Calculated properties

r2SCANh run on Ag2Nb2N3F3 (C2), Co substituting for Ag (next to 3 F and 2 N), 25% Co finished: theoretical widest band gap in the vicinity of the Fermi level = 1.255 eV, theoretical gap between the highest occupied and lowest unoccupied levels = 1.255 eV, net spin magnetisation per cell = 2 Bohr magnetons, largest single-site spin moment (m_max) = 1.810 Bohr magnetons
DFT-PBE run on alpha-Si3N4 finished: theoretical widest band gap in the vicinity of the Fermi level = 4.748 eV, theoretical gap between the highest occupied and lowest unoccupied levels = 4.748 eV; vs experiment: optical gap 5.6 eV (powder, diffuse reflectance edge)
DFT-PBEsol run on wurtzite AlSb (P6_3mc) finished: theoretical widest band gap in the vicinity of the Fermi level = 0.962 eV, theoretical gap between the highest occupied and lowest unoccupied levels = 0.962 eV; vs experiment: AlSb (F-43m): band gap 1.58 eV (indirect)
HSEsol run on ordered Al1.5Ga0.5O3 (Cm), neutral aluminum-site vacancy (site 1 of 3), 30-site supercell finished: theoretical widest band gap in the vicinity of the Fermi level = 3.754 eV, theoretical gap between the highest occupied and lowest unoccupied levels = 1.558 eV, net spin magnetisation per cell = 3 Bohr magnetons, largest single-site spin moment (m_max) = 0.687 Bohr magnetons; vs experiment: Al1.5Ga0.5O3 (alloy, R-3c): band gap 7.88 eV (film, XPS energy-loss onset)
DFT-PBEsol run on Al5PAs4 (I-4m2), Pb substituting for Al (site 3 of 3), 1 in 25 (remark: doubtful: the moment doesn't fit the electron count, so bands are partly filled on this k-mesh) finished: theoretical widest band gap in the vicinity of the Fermi level = 1.145 eV, theoretical gap between the highest occupied and lowest unoccupied levels = 0.000 eV
DFT-PBEsol run on GaAl6P7 (Cm), neutral Al vacancy (site 5 of 6), 42-atom cell finished: theoretical widest band gap in the vicinity of the Fermi level = 1.153 eV, theoretical gap between the highest occupied and lowest unoccupied levels = 0.000 eV
DFT (LDA) run on otavite (CdCO3) (R-3c), cadmium-site gallium, x_Ga = 25% finished: theoretical widest band gap in the vicinity of the Fermi level = 1.203 eV, theoretical gap between the highest occupied and lowest unoccupied levels = 0.000 eV
revTPSS run on Mg4SnSiO8 (F-43m) finished: theoretical widest band gap in the vicinity of the Fermi level = 3.323 eV, theoretical gap between the highest occupied and lowest unoccupied levels = 3.323 eV